{"compound": "wurtzite BN", "system": "(11-20) surface, 7.7 Å film", "expt.": "bulk BN (phase not stated): band gap 5.9 eV (298 K)", "method": "HSE06@PBE", "calculated bandgap energy [eV]": 5.4}
{"compound": "AlTaO4", "space_group": "I41md", "method": "HSE06@PBE", "calculated bandgap energy [eV]": 4.6}
{"compound": "MoSSe", "space_group": "Cm", "system": "sheet, 1 layer", "expt.": "MoSSe (P3m1): optical gap 1.68 eV (film, 1 layer, photoluminescence)", "method": "HSE06@PBE", "calculated bandgap energy [eV]": 2.0}
{"compound": "orthorhombic CoPW", "space_group": "No. 62", "system": "(010) surface, 5.6 Å film", "method": "DFT-PBEsol", "calculated bandgap energy [eV]": 0.0}